Simulation summary

compound	symmetry	case	theory	result	experimental value
ordered Sc₀.₅In₀.₅N	R-3m	-	DFT-PBEsol	a-axis lattice constant 3.250 Å; lattice parameter c 15.56 Å; ρ 6.575 g/cc; mean distance to the closest neighbouring atom 2.261 Å; minimum distance between any two atoms 2.241 Å	-
MoN	P63/mmc	-	DFT-PBEsol	a-axis lattice constant 2.833 Å; lattice parameter c 11.31 Å	-
stishovite (SiO₂)	-	point defect N(O), doped with 25% nitrogen	DFT (LDA)	a-axis lattice constant 4.198 Å; lattice parameter c 2.716 Å; avg. dopant–NN distance (3 neighbors) 1.800 Å; relative change in volume per atom 3.349 %	-
IrCo₂Pt	I-4m2	-	DFT-PBEsol	a-axis lattice constant 3.674 Å; lattice parameter c 7.448 Å; ρ 16.69 g/cc; mean distance to the closest neighbouring atom 2.598 Å; minimum distance between any two atoms 2.598 Å	-
Hf₃S₅Te	-	two-dimensional structure	DFT-PBE	a-axis lattice constant 3.713 Å; b-axis lattice constant 9.773 Å; mean distance to the closest neighbouring atom 2.580 Å; thickness excluding van der Waals radii 3.398 Å; average nearest-neighbor distance around Te (CN = 3) 2.906 Å	-
B11 ZrAg	P4/nmm	-	DFT-r2SCAN	a-axis lattice constant 3.484 Å; lattice parameter c 6.590 Å	a = 3.471, c = 6.603 Å (B11)
trigonal Te	P3121	-	DFT-PBEsol	a-axis lattice constant 4.315 Å; lattice parameter c 5.961 Å	a = 4.456, c = 5.927 Å (hexagonal A8, 293 K)
orthorhombic SiS₂	-	-	r2SCAN+D3(BJ)	a-axis lattice constant 5.485 Å; b-axis lattice constant 9.580 Å; lattice parameter c 5.512 Å	a = 5.564 Å (structure determination, on the paper's own axes)
SrZrO₃	Imma	-	DFT-PBE	a-axis lattice constant 5.865 Å; b-axis lattice constant 8.232 Å; lattice parameter c 5.870 Å	-
PbZnS₂	R3m	-	r2SCAN+rVV10	a-axis lattice constant 3.871 Å; lattice parameter c 21.92 Å	-
Li₃PS₄	I-42m	-	DFT (LDA)	a-axis lattice constant 5.458 Å; lattice parameter c 9.821 Å; ρ 2.044 g/cc; mean distance to the closest neighbouring atom 2.170 Å; mean nearest-neighbour (NN) separation for sulfur 2.044 Å	-
BaTiO₃	Pmm2	point defect C(O) (site 1 of 3), 16.7% C doping, +1.5% biaxial strain in the (100) plane	DFT-PBEsol	a-axis lattice constant 4.080 Å; b-axis lattice constant 4.019 Å; lattice parameter c 4.097 Å; avg. dopant–NN distance (2 neighbors) 2.126 Å; relative change in volume per atom 4.072 %	-
BAs	I-4m2	point defect C(B), 6.25% C doping, -0.8% biaxial strain in the (001) plane	DFT-PBE	a-axis lattice constant 3.381 Å; lattice parameter c 4.823 Å; avg. dopant–NN distance (4 neighbors) 2.074 Å; relative change in volume per atom -0.220 %	-
ordered Na₀.₅Li₀.₅NbO₃	R3	-	DFT-PBEsol	a-axis lattice constant 5.274 Å; lattice parameter c 14.83 Å	-
La₃LuO₆	Cm	-	DFT-PBE	a-axis lattice constant 13.68 Å; b-axis lattice constant 3.938 Å; lattice parameter c 6.552 Å; ρ 7.225 g/cc; mean distance to the closest neighbouring atom 2.301 Å; angle β between the conventional lattice vectors a and c 116.4 degrees	-
monoclinic LaTaO4	P21/c	-	DFT-PBE	a-axis lattice constant 7.749 Å; b-axis lattice constant 5.580 Å; lattice parameter c 7.863 Å; angle β between the conventional lattice vectors a and c 101.1 degrees	a = 7.701, b = 5.561 Å (monoclinic P21/c, ceramic, powder XRD, on the paper's own axes)
TiNiGe₂	Pmn2₁	-	DFT-PBEsol	a-axis lattice constant 3.873 Å; b-axis lattice constant 5.767 Å; lattice parameter c 5.126 Å; ρ 7.304 g/cc; mean distance to the closest neighbouring atom 2.443 Å; minimum distance between any two atoms 2.403 Å	-
ordered W₀.₅Mo₀.₅STe	P-6m2	point defect Br(S), (0001) biaxial strain ε_∥ = -1.6% (ordered-cell indexing), 1 of 8 sublattice sites	rVV10	a-axis lattice constant 3.344 Å; lattice parameter c 13.55 Å; avg. dopant–NN distance (3 neighbors) 2.705 Å; relative change in volume per atom 0.870 %	-
ZrSnSe₄	P2/m	point defect Bi(Se) (next to 2 Sn and 1 Zr), 1 of 16 replaced	PBE+D3(BJ)	a-axis lattice constant 5.880 Å; b-axis lattice constant 3.769 Å; lattice parameter c 6.938 Å; avg. dopant–NN distance (3 neighbors) 3.098 Å; relative change in volume per atom 1.876 %	-
ordered GeS₀.₂₅Te₀.₇₅	Pm	point defect In(Ge) (site 3 of 4), biaxial ε_∥ = +4.5% in (010) ∥ {11-20}_hex of the parent lattice, 6.25% In-doped	rev-vdW-DF2	a-axis lattice constant 4.498 Å; b-axis lattice constant 4.043 Å; lattice parameter c 12.44 Å; mean nearest-neighbor distance d_NN of the dopant site 2.720 Å; relative change in volume per atom 0.058 %	-
Nb₆AlSiC₄	P-6m2	point defect B(C) (site 2 of 2), 1 of 16 replaced	DFT-PBEsol	a-axis lattice constant 3.112 Å; lattice parameter c 18.61 Å; avg. dopant–NN distance (6 neighbors) 2.234 Å; relative change in volume per atom 0.330 %	-
ordered Ge₁.₅Si₁.₅N₄	Pm	-	DFT-r2SCAN	a-axis lattice constant 7.810 Å; b-axis lattice constant 2.993 Å; lattice parameter c 7.839 Å	-
GaAlNP	Pmn2₁	-	DFT-r2SCAN	a-axis lattice constant 3.489 Å; b-axis lattice constant 6.143 Å; lattice parameter c 5.692 Å; ρ 3.857 g/cc; mean distance to the closest neighbouring atom 2.024 Å; mean nearest-neighbour (NN) separation for aluminum 1.886 Å	-
TiCuSb	P6₃/mmc	point defect Nb(Ti), 1 of 12 replaced	DFT-PBE	a-axis lattice constant 4.541 Å; lattice parameter c 5.748 Å; avg. dopant–NN distance (14 neighbors) 2.971 Å; relative change in volume per atom 0.127 %	-
CdAl₇	P2/m	-	DFT-PBE	a-axis lattice constant 4.964 Å; b-axis lattice constant 2.907 Å; lattice parameter c 9.895 Å; angle β between the conventional lattice vectors a and c 102.1 degrees	-
ScCuP₂	P4/nmm	-	DFT-PBE	a-axis lattice constant 3.596 Å; lattice parameter c 9.360 Å; ρ 4.678 g/cc; mean distance to the closest neighbouring atom 2.515 Å; minimum distance between any two atoms 2.400 Å	-
NbSnS₄	P2/m	-	PBE+D3(BJ)	a-axis lattice constant 5.597 Å; b-axis lattice constant 3.501 Å; lattice parameter c 6.441 Å; ρ 4.471 g/cc; mean distance to the closest neighbouring atom 2.492 Å; angle β between the conventional lattice vectors a and c 90.73 degrees	-
TaMoS₃Se	P3m1	point defect As(S) (site 3 of 3), doped with 8.33% arsenic	rev-vdW-DF2	a-axis lattice constant 3.281 Å; lattice parameter c 12.46 Å; avg. dopant–NN distance (3 neighbors) 2.619 Å; relative change in volume per atom 0.546 %	-
HfPtSe₂Te₂	P3m1	point defect Bi(Te) (next to 3 Pt), 1 of 8 replaced	r2SCAN+D3(BJ)	a-axis lattice constant 3.884 Å; lattice parameter c 11.82 Å; avg. dopant–NN distance (3 neighbors) 2.723 Å; relative change in volume per atom -1.397 %	-
SrMg₂Bi₂	P-3m1	point defect Sn(Bi), doped with 8.33% tin	DFT-PBEsol	a-axis lattice constant 4.786 Å; lattice parameter c 7.874 Å; avg. dopant–NN distance (4 neighbors) 2.866 Å; relative change in volume per atom -0.429 %	-
Ca₂Sb	I4/mmm	-	DFT-PBEsol	a-axis lattice constant 4.705 Å; lattice parameter c 16.56 Å; ρ 3.657 g/cc; mean distance to the closest neighbouring atom 3.171 Å; minimum distance between any two atoms 3.131 Å	a = 4.69, c = 16.39 Å (tetragonal); Ca2Sb (I4mm): density = 3.65 g/cm³ (single crystal)
Mg2CdO3	P-3m1	-	DFT-PBE	a-axis lattice constant 3.118 Å; lattice parameter c 7.787 Å; ρ 5.294 g/cc; mean distance to the closest neighbouring atom 2.182 Å; minimum distance between any two atoms 2.141 Å	-